Calculated properties

At the rev-vdW-DF2 level, lead sulfide (#194) shows a ρ of 7.43 g/cm³ and a ΔE vs. competing phases of 34 meV/atom. As measured, PbS (Fm-3m) has a density of 7.5 g/cm³ (300 K). According to r2SCAN meta-GGA, palladium ditelluride (#205) has a V/N of 24.7 Å3/atom. Measurements on PdTe2 (P-3m1) find a volume of 23.90 Å³/atom (113 K, diffraction). At the r2SCAN+rVV10 level, bismuth oxide (#205) shows a modulus of rigidity (G) of 17 GPa and an E of 45 GPa. In experiments on Bi2O3 (β (tetragonal)), the Young's modulus is 90 GPa (490 nm film on fused quartz, (021) oriented, nanoindentation). At the HSE06 hybrid DFT level, LaF3 (P63/mmc) shows a calculated energy band gap of 7.90 eV. Experiment gives LaF3 (P-3c1) a band gap of 11.2 eV (at an unstated temperature).